monoclinic GaTe in C2/m, 2D sheet, 2-layer slab
functional: DFT (LDA)
calculated minimum vertical band gap: 1.171 eV
measured: GaTe (C2/m): band gap = 1.67 eV (nanostructure, 4 layers, room-temperature photoluminescence peak)

M'-YTaO₄(010) surface in P2/c, 16.3-Å-thick slab
functional: PBE0@PBE
calculated minimum vertical band gap: 6.903 eV
measured: bulk YTaO4 (C2/c): band gap = 5.0 eV (transmittance)